| Compound | Symmetry | System | Method | Remark | Result | lab value |
|---|---|---|---|---|---|---|
| As<sub>5</sub>Au<sub>3</sub>In<sub>2</sub> | R3m | - | rev-vdW-DF2 | - | calculated VBM–CBM gap 0.00 eV | - |
| GeSe<sub>2</sub> | P4<sub>1</sub>2<sub>1</sub>2 | - | r2SCAN | - | low-frequency dielectric constant 10.5 | - |
| PtTi<sub>2</sub>V<sub>2</sub> | I4/mmm | - | r2SCAN | - | mean density of states in a window of roughly ±0.2 eV centred on E<sub>F</sub> 0.944 states/eV per atom; directionally averaged bare plasma frequency 4.278 eV; in-plane Drude plasma frequency 4.749 eV; Drude plasma energy ħω_p along the c axis 3.131 eV; directionally averaged resistivity–mean free path product 9.247 10⁻¹⁶ Ω m²; in-plane ρλ product 7.662 10⁻¹⁶ Ω m² | - |
| Ba<sub>2</sub>MgS<sub>4</sub>Sr | P2/m | - | r2SCAN+SOC | - | calculated VBM–CBM gap 2.43 eV | - |
| inverse perovskite NSbSr<sub>3</sub> | - | -3% equibiaxial strain in (001), other strain components zero | r2SCAN | - | calculated smallest valence-to-conduction band gap at the same k-point 0.282 eV | NSbSr3 (Pm-3m): optical gap = 1.15 eV (at an unstated temperature, by diffuse reflectance, on a powder) |
| Al<sub>2</sub>IrMo<sub>5</sub> | P-4m2 | - | SevenNet-0 (machine-learned potential) | - | mean atomic volume 15.2 Å3/atom | - |
| MgHg2ZnTe4 | R3m | - | r2SCAN+D3(BJ)-ATM | - | ΔE<sub>f</sub> -0.46 eV atom⁻¹ | - |
| AlB<sub>2</sub>InN<sub>4</sub> | Pm | - | PET-MAD-S 1.6 (machine-learned potential) | without LO-TO splitting | highest-frequency Γ mode without LO–TO splitting 1107 cm-1 | - |
| CaAgBi | F-43m | - | PBEsol | without LO-TO splitting | highest-frequency Γ mode without LO–TO splitting 170 cm-1 | - |
| HgSe<sub>2</sub>Zn | Pna2<sub>1</sub> | - | HSE06 | - | conduction-band effective mass 0.08 mₑ | - |
| OsP<sub>4</sub>Ru | P2/m | fixed OsRuAs<sub>4</sub> cell | r2SCANh | - | calculated VBM–CBM gap 1.17 eV | - |
| Sr2Cr3As2O2 | I-4m2 | -2% biaxial strain in the (001) plane | PBEsol | - | mean density of states in a window of roughly ±0.2 eV centred on E<sub>F</sub> 0.570 states/eV per atom; spin polarization P close to the Fermi level 49.22 %; maximum local spin moment 2.658 μ_B; strain energy E<sub>s</sub> 5.998 meV/atom; average in-plane stress (tensile positive) -2.854 GPa | unstrained Sr2Cr3As2O2 (I4/mmm): ordered moment = 2.68 μB (for Cr, neutron powder diffraction) |
| AsGaNa | C2/m | -3% equibiaxial strain in (001), other strain components zero | BEEF-vdW | without LO-TO splitting | highest-frequency Γ mode without LO–TO splitting 266 cm-1 | - |
| BeTe | P4<sub>2</sub>/mnm | - | SevenNet-0 (machine-learned potential) | without LO-TO splitting | highest-frequency Γ mode without LO–TO splitting 509 cm-1 | BeTe (F-43m): highest zone-centre phonon = 461 cm⁻¹ (film, Raman scattering) |
| AgF<sub>6</sub>GeTl | P312 | - | BLYP | - | ΔE<sub>f</sub> -2.11 eV atom⁻¹ | - |
| LaHS2 | P21/m | -1% uniaxial strain along [100] | r2SCAN | - | calculated smallest valence-to-conduction band gap at the same k-point 2.823 eV | - |
| GeSn | R-3m | - | MS0 | - | mean density of states in a window of roughly ±0.2 eV centred on E<sub>F</sub> 0.152 states/eV per atom; mean carrier speed at the Fermi energy 5.219 10⁵ m/s | - |
| CaCu<sub>2</sub>In | P4/mmm | - | HSE06 | - | B<sub>0</sub> 52 GPa | - |
| Cd<sub>3</sub>Se<sub>4</sub>Zn | I-42m | - | r2SCAN | - | calculated VBM–CBM gap 1.18 eV | - |
| AuZr<sub>3</sub> | P4/mmm | - | r2SCAN | - | mass density 9.060 g/cm^3; mean nearest-neighbour distance 3.031 angstrom; cell parameter a 3.243 angstrom; c 8.204 angstrom; average distance from the Zr site to its 14 nearest neighbors 3.289 angstrom | - |
| BrCsF<sub>6</sub> | R-3m | - | LDA | - | ΔE<sub>f</sub> -2.00 eV atom⁻¹ | - |
| CdI2-type I<sub>2</sub>V | P-3m1 | -1.5% axial strain in the [1-100] direction | rVV10 | - | mean atomic volume 32.1 Å3/atom | - |
| AsB<sub>4</sub>P<sub>2</sub>Sb | R3m | - | PET-MAD-S 1.6 (machine-learned potential) | - | mean atomic volume 13.7 Å3/atom | - |
| Nb<sub>3</sub>Pd<sub>2</sub> | I4/mmm | ε<sub>biax</sub> = +3% in the (001) plane | r2SCAN | - | lattice strain Δd/d<sub>0</sub> of the (001) planes -2.363 % | - |
| Cd<sub>2</sub>Pb<sub>2</sub>S<sub>3</sub>Te | Pm | +1.5% axial strain in the [010] direction | LDA | - | mean atomic volume 28.3 Å3/atom | - |
| InNi<sub>6</sub>Sb | P-6m2 | - | r2SCAN-L | - | mean density of states in a window of roughly ±0.4 eV centred on E<sub>F</sub> 0.937 states/eV per atom; alloy formation enthalpy from the P63/mmc parent compounds Ni<sub>3</sub>In and Ni<sub>3</sub>Sb -18.05 meV/atom | - |
| isoferroplatinum (FePt<sub>3</sub>) | - | - | PBEsol+DMFT | not the ground state | maximum long-time d-shell magnetic moment in the paramagnetic phase 2.925 μ_B; largest instantaneous d-shell moment m<sub>inst</sub> 3.062 μ_B | - |
| rock salt MgSe | - | ε<sub>biax</sub> = -2% in the (001) plane | GW (G₀W₀@LDA) | - | calculated VBM–CBM gap 2.67 eV | unstrained MgSe (zincblende, F-43m): band gap = 4.0 eV |
| Sr3Ca3Ga4As8 | C2 | - | PBEsol+D3 | - | ΔE<sub>f</sub> -0.90 eV atom⁻¹ | - |
| Zr2InAl | P4/mmm | - | PET-MAD-S 1.6 (machine-learned potential) | - | mean atomic volume 20.6 Å3/atom | - |
| ScPdNi4 | F-43m | - | PET-OMat-S (machine-learned potential) | - | mean atomic volume 12.9 Å3/atom | - |
| ZnGeO3 | Amm2 | +2.4% uniaxial strain along [010], other dimensions held | LDA | - | ε<sub>∞</sub> (isotropic average) 3.411; static refractive index n(0) averaged over directions 1.847 | - |